Zr$_2$Hf$_2$N$_3$ in R3m, neutral vacancy on the N sublattice (next to 6 Zr), 28-atom supercell, -0.8% in-plane biaxial strain, (0001)-oriented in the ordered crystal's frame, pure-element reservoirs
functional: MACE-MPA-0 (machine-learned potential)
formation energy: 3.43 eV

Ni$_2$YSi$_2$ in I4/mmm, Cu-on-Ni substitution, Cu doping level: 25%
functional: LDA
electronic density of states near the Fermi level (within about 0.4 eV): 0.485 states/eV per atom

Al$_3$Zn$_2$ in P$\bar{1}$
functional: PBEsol
volume: 15.6 Å^3/atom

barium metal in Im$\bar{3}$m
functional: PET-OMat-S (machine-learned potential)
longitudinal wave speed c$_L$ in a polycrystal: 1.933 km/s
transverse acoustic velocity v$_T$ in polycrystalline form: 1.008 km/s
Debye temperature (elastic): 84.02 K
experiment: longitudinal speed of sound 2.16 km/s, transverse speed of sound 1160 m/s (295 K), Debye temperature 110 K (approximate value)

Zr$_2$BC in R$\bar{3}$m
functional: PW91
electronic density of states near the Fermi level (within about 0.4 eV): 0.392 states/eV per atom

SnSi4C5 in P3m1, neutral Si vacancy (site 4 of 4), 30-atom cell
functional: LDA
remark: doubtful
total spin moment per cell: 0.192 Bohr magnetons
maximum local spin moment: 0.099 Bohr magnetons

perovskite potassium magnesium trifluoride, Na-on-K substitution, 1 out of 7
functional: PBE
substitution energy E$_{sub}$: 0.49 eV

AlGaO$_3$ in Cm
functional: SevenNet-l3i5 (machine-learned potential)
volume: 10.3 Å^3/atom

Na$_8$SeS$_3$ in Pm$\bar{3}$m
functional: PBEsol
volume: 23.5 Å^3/atom

TlInP2 in R3m, (11-20) surface, 10.7 Å film
functional: PBE
surface energy: 0.48 J/m2

MoW$_2$S$_3$Se$_3$ in Cm, ultrathin sheet, N = 2 layers
functional: PBE
remark: doubtful
electron affinity χ: 3.66 eV

C15 Bi$_2$K
functional: PBEsol
length of lattice vector a: 9.392 Å
experiment: a = 9.52 Å (cF24)

TiSiC$_2$(11$\bar{2}$0) surface in P3m1, t$_{film}$ = 9.7 Å
functional: PBE
ionisation energy: 4.22 eV

VTi$_2$C$_3$ in Immm
functional: rev-vdW-DF2
remark: doubtful: it includes the strain energy of another functional's geometry
ΔH$_f$: -0.83 eV per atom

NiPtSi$_2$(100) surface in Pmn2$_1$, t$_{film}$ = 3.5 Å
functional: r²SCAN
vacuum work function: 4.65 eV

Al5P4As in Imm2, (100) surface, 7.8 Å film
functional: vdW-DF-cx
remark: doubtful: it includes the strain energy of another functional's geometry
surface energy: 1.12 J/m2

AlInO$_3$(10$\bar{1}$0) surface in P6$_3$/mmc, t$_{film}$ = 11.3 Å
functional: LDA
electron affinity χ: 4.72 eV

SiSn in R-3m, Co substituting for Si, 1 in 14
functional: PET-OMat-S (machine-learned potential)
substitution energy E$_{sub}$: 1.46 eV

Hf3InN4 in Pm-3m, neutral In-on-Hf antisite, 64-atom cell, from the pure elements
functional: r²SCAN
remark: doubtful
formation energy: 4.15 eV

Sb2Te3, Bi substituting for Te (6-fold site) in a sheet, under -0.5% of biaxial strain in its plane, 4.76% Bi
functional: PW91
vacuum work function: 4.49 eV

NbMoO4, sheet
functional: PBE
vacuum work function: 7.26 eV

VYSi$_2$S$_2$ in P4mm
functional: SevenNet-0 (machine-learned potential)
volume: 17.3 Å^3/atom

Hg$_5$CdSe$_3$S$_3$ in Pm
functional: r²SCAN
remark: doubtful: it includes the strain energy of another functional's geometry
ΔH$_f$: -0.32 eV per atom

TaMoS$_4$ in P$\bar{6}$m2, neutral vacancy on the Mo sublattice, 24-atom host supercell, chemical potentials taken from the elemental phases
functional: r2SCAN+rVV10
remark: doubtful: it includes the strain energy of another functional's geometry
formation energy: 7.06 eV

Mn3Ge in Pm-3m, (111) surface, 4.1 Å film
functional: PBE
electronic density of states near the Fermi level (within about 0.2 eV): 0.917 states/eV per atom
spin polarisation near the Fermi level: 28.81 %
maximum local spin moment: 0.945 Bohr magnetons

Sn$_2$SSe$_3$ in Pc, ultrathin sheet, layer count 1
functional: r2SCAN+D3(BJ)
remark: doubtful
ionisation energy: 6.40 eV

Ga$_2$ZnNi in P$\bar{3}$m1
functional: PBEsol
volume: 15.5 Å^3/atom

Nb$_2$TaTiC$_4$ in P4mm, neutral vacancy on the C sublattice (next to 5 Nb and 1 Ti), 32-atom host supercell, chemical potentials taken from the elemental phases
functional: PET-OMAD-S (machine-learned potential)
formation energy: 0.31 eV

TiHfSe$_2$Te$_2$ in Pm
functional: r2SCAN+D3(BJ)
length of lattice vector a: 6.445 Å
b lattice parameter: 3.754 Å
lattice constant c: 6.504 Å

Ga5P2As3 in R3m, (11-20) surface, 8.0 Å film
functional: PBE
surface energy: 0.60 J/m2

RbCsGe$_2$Cl$_6$ in Pm
functional: PBEsol
remark: doubtful
lattice constant c: 7.951 Å

γ-InSe in R3m, sheet, 1 layer
functional: PBE+D3(BJ)
electron affinity χ: 4.37 eV
experiment: InSe (layered, R3m): electron affinity 4.45 eV (few layers)